Computed values

[LDA] GeBi2Ga2Te7 (space group No. 156), at 3 GPa (remark: doubtful: the average over energy may be far from the value at the Fermi level itself, and can even change the other way): density of states within about 0.4 eV of the Fermi level = 0.347 states/eV per atom
[HSE06@PBE] SnSi6Ge7 (space group No. 5), +0.5% biaxial strain in the (100) plane: computed band gap = 0.97 eV
[GGA-PBEsol] Al4PAs3 (space group Pmm2): lowest optical phonon at the zone centre (negative if imaginary) = 83.99 cm⁻¹
[GGA-PBE] Al2NP (space group No. 160): volume = 15.3 Å³/atom
[GGA-PBEsol] B1 CrN (remark: not the ground state): density of states within about 0.2 eV of the Fermi level = 1.244 states/eV per atom, mean Fermi velocity = 2.142 10⁵ m/s, spin polarisation near the Fermi level = 70.04 %, largest spin moment on one atom = 2.254 μB; vs experiment: ordered moment = 2.4 μB (for Cr, in the orthorhombic phase below the Néel point, by neutron diffraction)
[GGA-PBEsol] HfZrSe2Te2, sheet: work function = 5.05 eV
[GGA-PBE] Zr2Ni2ZnGe (space group Amm2), +1% uniaxial strain along [010]: volume = 15.5 Å³/atom
[PET-OMat-S (machine-learned potential)] TaTiO4 (space group No. 113): volume = 11.5 Å³/atom